Experimentally, Al2SiO5 (Pnma) has a band gap of 9.1 eV (single crystal, XPS valence edge plus core-level electron energy loss onset). When sillimanite (Al2SiO5) in Pnma is calculated with HSE06, the calculated band gap is 7.08 eV. When monoclinic DyZrNS₂ in C2/m (gap: G0W0, wavelength: 589, thickness: 500) is calculated with r2SCAN (remark: 4f levels left out), the calculated Kane energy of the transition across the least direct gap is 0.01 eV.